zavaritskite (BiOF) (P4/nmm) by r2SCAN meta-GGA -> volume 15 Å³/atom; vs observed: volume = 14.57 Å³/atom (diffraction)
Si2N2O (Cmc21), +1.2% uniaxial strain along [100] by HSE06@PBE -> calculated smallest direct gap 6.490 eV